First-principles data

| Formula | Space group | Case | Theory | V/N [Å³ per atom] | experimental value |
|---|---|---|---|---|---|
| HfCo2Si2 | I4/mmm | - | PET-OMAD-S (machine-learned potential) | 13.0 | - |
| fluorite-type CoSi$_2$ | Fm$\bar{3}$m | under 10 GPa | GFN1-xTB (tight binding) | 13.0 | CoSi2 (Fm-3m) at ambient pressure: volume = 12.87 Å³/atom (diffraction) |